Simulation summary

| compound | symmetry | case | functional | result | observed |
|---|---|---|---|---|---|
| Cs3AsCl6 | Fm-3m | - | DFT-HSE06 | calculated min. direct gap 4.27 eV | - |
| monoclinic Hg$_2$OI | P2/m | - | r²SCAN+D4 | magnetic moment 0.00 Bohr magnetons per atom | - |
| orthorhombic MgClF | Pmmn | - | DFT-HSE06 | calculated min. direct gap 6.11 eV | - |
| trigonal BeBC | P$\bar{3}$m1 | - | DFT-PBE | shear modulus 211 GPa; modulus of elasticity in tension 488 GPa | - |
| NbMo2Co2B5 | Cmcm | - | DFT-r2SCAN | incompressibility 284 GPa | - |
| orthorhombic InNa$_5$S$_4$ | I222 | - | DFT-r2SCAN | calculated energy gap 2.67 eV | - |
| B2 AgGd | - | - | DFT-PBE | D$_{calc}$ 8.79 g/cm3; formation energy ΔE$_{cp}$ relative to the most competing phases -100 meV/atom; cohesive energy 3.43 eV/atom; D(E$_F$) 0.74 per eV per atom | - |
| tetragonal PdMnRb$_2$Cl$_6$ | P4/mmm | transition: Néel | PBE force theorem | paramagnetic Curie temperature θ$_p$ (force theorem) -125 K; spin-wave bandwidth (magnetic force theorem) 410 meV; magnon velocity from the magnetic force theorem 31.4 km s⁻¹ | - |
| monoclinic MoZrI$_2$Br$_4$ | C2/m | - | r²SCAN+U+rVV10 | mean atomic volume 32.6 Å³ per atom | - |
| monoclinic MgB$_2$O$_4$ | C2/c | - | DFT-r2SCAN | mean atomic volume 9.7 Å³ per atom | - |
| cubic Fe$_4$MnHf | F$\bar{4}$3m | - | DFT-r2SCAN | site magnetic moment (max.) 3.61 Bohr magnetons; saturation magnetisation μ_0M_s 1.67 T; abs((N_↑ − N_↓)/(N_↑ + N_↓)) at E$_F$ 3 %; E(lowest non-FM order) − E(FM) 109 meV per magnetic atom | - |
| aeschynite-type Ta$_2$CaO$_6$ | - | - | DFT-r2SCAN | magnetic moment 0.00 Bohr magnetons per atom | - |
| monoclinic Mn$_3$Tl$_2$Se$_4$ | Cm | - | r²SCAN+rVV10 | D$_{calc}$ 6.52 g/cm3; formation energy ΔE$_{cp}$ relative to the most competing phases 9 meV/atom; cohesive energy 3.64 eV/atom | - |
| InLiSi$_2$O$_6$ pyroxene | - | - | DFT-r2SCAN | D$_{calc}$ 4.03 g/cm3; formation energy ΔE$_{cp}$ relative to the most competing phases 0 meV/atom; cohesive energy 5.69 eV/atom | - |
| wurtzite MnO | - | - | DFT-r2SCAN | mean atomic volume 12.8 Å³ per atom | volume 13.26 Å³/atom (diffraction) |
| triclinic SbBr$_4$Cl | P$\bar{1}$ | - | r²SCAN+D4 | calculated energy gap 1.06 eV | - |
| defect stannite ZnIn2Se4 | I-42m | - | DD-RSH-CAM with spin-orbit coupling | calculated energy gap 2.06 eV | ZnIn2Se4 (I-42m): band gap 1.82 eV (film, 293 K, optical absorption) |
| triclinic MnBr$_2$ | P$\bar{1}$ | - | r²SCAN+U+rVV10 | mean atomic volume 26.4 Å³ per atom | - |
| hexagonal NaF | P6$_3$/mmc | - | DFT-HSE06 | calculated energy gap 8.36 eV | NaF (Fm-3m): band gap 11.9 eV |
| monoclinic Sb$_2$PoO$_2$ | C2/m | - | r²SCAN+rVV10 | D$_{calc}$ 8.04 g/cm3; cohesive energy 3.51 eV/atom; D(E$_F$) 0.07 per eV per atom | - |
| tetragonal Pd$_2$NpGe$_2$ | I4/mmm | - | DFT-PBE | mean atomic volume 18.7 Å³ per atom | - |
| cubic RuPbO$_3$ | Fd$\bar{3}$m | - | a Pourbaix diagram (r²SCAN+rVV10, with tabulated energies of ions and oxides) | maximum fraction of atoms other than O and H dissolved or released as gas at pH 5 to 9 and 0.6 to 1 V 50 %; volume of solid oxygen-containing products normalised to the starting compound's volume, at its greatest Pourbaix instability between pH 5 and 9 and between 0.6 and 1 V 0.5; maximum Pourbaix decomposition energy over pH 5 to 9 and 0.6 to 1 V 0.14 eV/atom | - |
| hexagonal ZrP | P6$_3$/mmc | - | DFT-r2SCAN | ΔH$_f$ -1.56 eV/atom | - |
| tetragonal LaB$_4$ | P4/mbm | - | DFT-PBE | ΔH$_f$ -0.56 eV/atom | - |
| tetragonal ordered Ba$_{0.5}$Sr$_{0.5}$HCl | P4/nmm | - | DFT-HSE06 | calculated energy gap 4.70 eV | - |
| hexagonal RhH$_2$ | P6$_3$mc | - | DFT-r2SCAN | D$_{calc}$ 8.42 g/cm3; formation energy ΔE$_{cp}$ relative to the most competing phases 54 meV/atom; D(E$_F$) 0.25 per eV per atom | - |
| cubic CrSCl | F$\bar{4}$3m | - | DFT-PBE | mean atomic volume 21.0 Å³ per atom | - |
| SrNi2Sn2 | I4/mmm | - | DFT-r2SCAN | magnetic moment 0.00 Bohr magnetons per atom | - |
| monoclinic Co$_3$FeMn | C2/m | - | DFT-r2SCAN | site magnetic moment (max.) 3.34 Bohr magnetons; saturation magnetisation μ_0M_s 2.37 T; abs((N_↑ − N_↓)/(N_↑ + N_↓)) at E$_F$ 2 %; E(lowest non-FM order) − E(FM) 138 meV per magnetic atom | - |
| tetragonal Rh$_2$As | P4/nmm | - | DFT-r2SCAN | mean atomic volume 14.8 Å³ per atom | - |
| NbWCl6 | C2 | - | r²SCAN+U+rVV10 | D$_{calc}$ 4.37 g/cm3; formation energy ΔE$_{cp}$ relative to the most competing phases 64 meV/atom | - |
| monoclinic SnCsF$_5$ | C2/m | - | DFT-r2SCAN | incompressibility 23 GPa | - |